Calculated properties

When Fe (001) (space group Fm-3m, cubic) (t_film = 3.4 Å) is calculated with PET-OMat-S (machine-learned potential), the surface energy is 2.37 J/m2. Experimentally, Fe (α (bcc), Im-3m) has a mean surface energy of 2.2 J/m². When 1T-HfSe2 (space group P-3m1) is calculated with LDA (remark: doubtful: the gap is so narrow that the bands may be crossed or inverted), the calculated minimum direct energy gap is 1.253 eV. Measurements on it find a smallest direct gap of 2.02 eV (1T, reflectivity). We ran PBEsol on TiGeSi (space group Fdd2, orthorhombic) and found that its DOS within ~0.4 eV of EF is 0.358 states/eV per atom. We ran HSE06+D3(BJ) on AgGaSbCl (11-20) (space group R3m, rhombohedral) (t_film = 8.7 Å) and found that its EA is 3.50 eV. We ran PBE on Zr3Ru2WSi3 (space group Amm2, orthorhombic) and found that its heat of formation is -0.84 eV per atom. We ran HSE06@PBE on a (010)-oriented slab of CdHgZnTe3 (approximately 9 Å in thickness, {100}-oriented with respect to the parent tetragonal axes) and found that its calculated minimum direct energy gap is 1.720 eV. We ran rSCAN on beta-tin Si (space group I4_1/amd, tetragonal) and found that its average volume per atom is 15.2 Å^3/atom. In experiments on Si (Fd-3m), the volume is 20.02 Å³/atom (diffraction). We ran r²SCAN on the (100) surface of BPS4 (space group I-4) (7.9 Å film) and found that its valence band maximum below the vacuum level is 5.78 eV. We ran LDA on a 2D form of CdCl2 (space group R-3m, rhombohedral) (thickness of 3 layers) and found that its valence band maximum below the vacuum level is 8.27 eV. We ran PBE on a neutral C self-interstitial in W2CSi (space group P6_3/mmc, hexagonal) (cell size N_atoms = 32) and found that its largest displacement magnitude among host-lattice atoms is 0.155 Å. We ran PBE on CuAlCr4S8 (space group I-4m2) and found that its calculated gap between the highest occupied and lowest unoccupied levels is 0.059 eV. We ran PET-OMat-S (machine-learned potential) on InGa3AlP5 (space group R3m, rhombohedral) and found that its heat of formation is -0.40 eV per atom. We ran HSE06@PBE on GaAlPAs (space group Pmm2, orthorhombic) and found that its calculated largest gap near EF is 1.893 eV and its calculated gap between the highest occupied and lowest unoccupied levels is 1.893 eV. We ran PBE on a substitutional C impurity at the N site (site 1 of 6) in InAl5N6 (space group Cm, monoclinic) (1 in every 18 substituted) and found that its net spin magnetic moment per cell is 0.999 Bohr magnetons and its largest single-site spin moment (m_max) is 0.279 Bohr magnetons. We ran HSE06 on ScCu2GaO4 (11-20) (space group P-3m1, trigonal) (t_film = 4.6 Å) and found that its valence band maximum below the vacuum level is 4.94 eV. When Hg5S2Se2Te (100) (space group Imm2, orthorhombic) (t_film = 8.7 Å) is calculated with PBEsol, the valence band maximum below the vacuum level is 5.14 eV. When a neutral Ge-on-Si antisite in SnGeSi2O8 (space group C2/m, monoclinic) (36-atom supercell, referenced to the pure elements) is calculated with PBEsol, the energy of formation is 2.90 eV. When Ni3Te2 (space group P2_1/m, monoclinic) is calculated with MACE-MPA-0 (machine-learned potential), the heat of formation is -0.19 eV per atom. When CaAgNiP2 (100) (space group I-4m2, tetragonal) (t_film = 8.1 Å) is calculated with PBE (remark: doubtful: it includes the strain energy of another functional's geometry), the surface energy is 0.85 J/m2. When As substituting for Si (next to 4 Co) in Co3NiSi8 (space group Pmmm) (1 in 16) is calculated with PBE, the DOS within ~0.4 eV of EF is 0.265 states/eV per atom. We ran PET-MAD-S 1.6 (machine-learned potential) on SrCaGe (space group Pnma, orthorhombic) and found that its average volume per atom is 30.4 Å^3/atom. Experiment gives SrCaGe (Pnma) a volume of 30.77 Å³/atom (diffraction). When WN (10-10) (space group P6_3mc, hexagonal) (t_film = 5.1 Å) is calculated with PBE, the mean nearest-neighbour (NN) spacing is 1.920 Å, the film thickness measured between the outermost atomic centers is 3.482 Å and the shortest interatomic contact is 1.920 Å. We ran rSCAN on a substitutional B impurity at the C site in Nb2AlC MAX phase (x_B = 25%) and found that its DOS within ~0.4 eV of EF is 0.357 states/eV per atom. We ran PBEsol on Li3Ag (space group P6_3/mmc, hexagonal) and found that its cell length a is 5.706 Å and its unit cell dimension c is 4.635 Å. When B2 GdZn (110) (t_film = 5.1 Å) is calculated with PBE, the net magnetization is 3.87 μB per atom. We ran r²SCAN on Zr substituting for Sr in SrCd (space group Pm-3m) (6.25% Zr) and found that its DOS within ~0.4 eV of EF is 0.697 states/eV per atom. When LiY3S3Te2 (space group P-62m, hexagonal) is calculated with PBEsol, the heat of formation is -1.30 eV per atom. We ran PBE on PtNiTe2 (space group R3m, rhombohedral) and found that its DOS within ~0.4 eV of EF is 0.515 states/eV per atom. We ran r²SCAN on the (001) surface of orthorhombic PtSi (space group Pnma) (15.0 Å film) and found that its surface energy is 1.62 J/m2. We ran r²SCAN on a substitutional C impurity at the N site (next to 2 Mo and 4 Nb) in NbMoN2 (space group Pmm2, orthorhombic) (x_C = 25%) and found that its DOS within ~0.4 eV of EF is 0.233 states/eV per atom. We ran PBE+D3(BJ) on a 2D form of TiPtSe3Te (space group Cm, monoclinic) (thickness of 4 layers) and found that its energy of cleavage is 0.54 J/m2. We ran PBEsol on TiGeO4 (010) (space group Cmmm, orthorhombic) (t_film = 13.0 Å) (remark: doubtful: it includes the strain energy of another functional's geometry) and found that its surface energy is 1.02 J/m2.